DFT results

Ti3Sb4O12 in Ccc2
functional: HSE06
volume: 13.7 Å³ per atom

Al4CO4 in Cmc21, (010) surface
functional: band alignment in G0W0 (on r2SCAN's bands)
ionisation energy by G0W0: 9.05 eV
electron affinity by G0W0 at the most stable face: 2.78 eV

(010) Y2GaAs surface in Cmcm
functional: r2SCAN+rVV10
surface energy: 0.96 J/m²

Ba3(UO2)2(As2O7)(AsO4)2 in C2/c
functional: r2SCAN+rVV10
volume: 15.5 Å³ per atom
measured: volume 15.69 Å³/atom (293 K, diffraction)

Sc7NbW12O48 in P1
functional: r2SCAN
density: 4.48 g/cm³
energy above competing phases: 30 meV/atom
cohesive energy: 6.65 eV/atom

Y4Al2N in I4/mmm
functional: PBEsol
formation energy: -0.69 eV per atom

Li2CaSiO4 in I-42m
functional: r2SCAN
shear modulus: 60 GPa
Young's modulus: 151 GPa

Pb2CrO5 in C2/m, (110) surface, no spin
functional: r2SCAN
ionization potential: 5.80 eV

(170) ScSi3 surface in Cmcm
functional: r2SCAN
surface energy: 1.12 J/m²

Rb4HgSe3 in Cc
functional: r2SCAN+rVV10
formation energy: -1.08 eV per atom

(221) Zr8N7 surface in C2/m
functional: r2SCAN
remark: on (221), with the saddle 0.56 eV below the gas
barrier to splitting gaseous H2O in r2SCAN: 0.00 eV

BaGdCuO2(BO3) in P4bm, neutral vacancy on the O sublattice (V_{O}), O-rich chemical potentials
functional: r2SCAN
formation energy: 3.15 eV